Simulation summary

formula; space group; experiment; theory; result
lithium metagermanate; Cmc21; optical gap 6.0 eV, density 3.5 g/cm³ (single crystal, 293 K, ultrasonic velocity); PBE0; "calculated minimum direct energy gap 6.51 eV; density 3.51 g cm⁻³"
CF-type monocalcium aluminate; -; -; r²SCAN; calculated minimum direct energy gap 5.47 eV
AlLiRb2Cl6; Fm-3m; -; HSE; calculated minimum direct energy gap 5.52 eV
ordered PbI1.5Br0.5; R3m; -; HSE; calculated minimum direct energy gap 3.22 eV
Gd2Be2O5; C2/c; -; r²SCAN; calculated minimum direct energy gap 4.47 eV
Bi3LuO6; R-3; -; HSE; calculated minimum direct energy gap 3.58 eV
ordered Ba0.2Ca0.8Te; I4/m; -; HSE; calculated minimum direct energy gap 2.74 eV
WSeBr; P-1; -; HSE; calculated minimum direct energy gap 0.95 eV
NaGe2N3; Cc; -; HSE; calculated minimum direct energy gap 3.03 eV
NaLiMgS2; P3m1; -; HSE; "calculated minimum direct energy gap 3.95 eV; density 2.01 g cm⁻³; formation energy with respect to competing phases -17 meV/atom"
Tl2TaOF5; Cm; -; HSE; calculated minimum direct energy gap 5.66 eV
olivine-type ScLiGeO4; -; -; r²SCAN; calculated minimum direct energy gap 4.79 eV
Cs3YF6; Fm-3m; -; HSE; calculated minimum direct energy gap 7.88 eV
Pb2K3F11; I4/m; -; HSE; calculated minimum direct energy gap 5.03 eV
AlGaS3; Cc; -; HSE06+D3; "calculated minimum direct energy gap 3.54 eV; density 3.09 g cm⁻³; formation energy with respect to competing phases 37 meV/atom"
uranyl divanadate; C2/m; -; HSE; calculated minimum direct energy gap 2.18 eV
half-Heusler HfRhSb; F-43m; -; HSE; calculated minimum direct energy gap 2.22 eV
In2ThI6; P21/c; -; HSE; calculated minimum direct energy gap 3.01 eV
Sr(OH)2; Pnma; -; HSE; calculated minimum direct energy gap 6.18 eV
VNbCs2O6; P21; -; HSE; calculated minimum direct energy gap 4.64 eV
NbNaB2O6; P21; -; HSE; calculated minimum direct energy gap 5.33 eV
KTaB2O6; R-3; -; HSE; calculated minimum direct energy gap 5.16 eV
Hg2NBr; P63/mmc; -; HSE; calculated minimum direct energy gap 2.47 eV
lithium tetrachlorozincate; Fd-3m; -; HSE; calculated minimum direct energy gap 5.82 eV
HfRb4O4; P-1; -; HSE; calculated minimum direct energy gap 4.17 eV
potassium calcium bromide; Cmcm; -; HSE; calculated minimum direct energy gap 5.71 eV
YTl2NaCl6; I4/m; -; HSE; calculated minimum direct energy gap 5.18 eV
TaO(AsO4); P212121; -; r²SCAN; calculated minimum direct energy gap 4.24 eV
CuAu-ordered copper aluminum disulfide; -; CuAlS2 (I-42d): band gap 3.5 eV (optical absorption and thermoreflectance), density 3.45 g/cm³; HSE06+D3; "calculated minimum direct energy gap 2.94 eV; density 3.59 g cm⁻³"
Na2Sn2O3; Pmc21; -; HSE; calculated minimum direct energy gap 1.53 eV
indium oxybromide; Pmmn; -; HSE06+D3; "calculated minimum direct energy gap 3.61 eV; density 5.63 g cm⁻³; formation energy with respect to competing phases 1 meV/atom"
CuAl2Te3Cl; Cm; -; HSE06+D3; "calculated minimum direct energy gap 2.12 eV; density 4.53 g cm⁻³; formation energy with respect to competing phases 75 meV/atom"